Calculated properties

formula  space group  theory  remark  volume per atom [Å³ per atom]  expt.
L12 Rh3Ti  -  PBE+D3  -  14  volume = 13.96 Å³/atom (diffraction)
TaCl3  C2/m  BLYP  it relaxed far from the starting structure  44  TaCl3 (Fd-3m): volume = 41.17 Å³/atom (diffraction)
alpha-Bi2O3  -  optB88-vdW  -  17  volume = 16.47 Å³/atom (diffraction)
orthorhombic BaV2O8Se  Pnma  vdW-DF2  -  15  volume = 14.02 Å³/atom (296 K, diffraction)